Simulation summary

DFT (PBEsol) predicts that CoNi₃Ga₄Ge₄ (I4̄2m, no. 121) (uniaxial strain ε = -2.4% along [110]) has a DOS near EF (about ±0.4 eV) of 0.484 states/eV per atom, a strain energy Es of 4.104 meV atom⁻¹ and a stress along the uniaxial loading direction (positive for tension) of -3.787 GPa.

PET-MAD-S 1.6 (machine-learned potential) predicts that CuO (P42/mmc) (remark: without LO-TO splitting) has an ω_max(Γ) of 544 cm^-1. When CuO (monoclinic tenorite, C2/c) is measured, the highest zone-centre phonon is 633.5 cm⁻¹ (powder, in situ Raman).

DFT (PBEsol) predicts that MoRu₅Al₄ (P4/mmm, no. 123) has a DOS near EF (about ±0.2 eV) of 0.742 states/eV per atom, a shear modulus (VRH average) of 111.7 GPa, a Hill Young's modulus EH of 288.9 GPa, a c11 of 337.9 GPa, a c12 of 163.0 GPa and a c13 of 186.8 GPa.

DFT (PBEsol) predicts that Ta2TiWC3 (R3m) has a computed electronic band gap of 0.00 eV.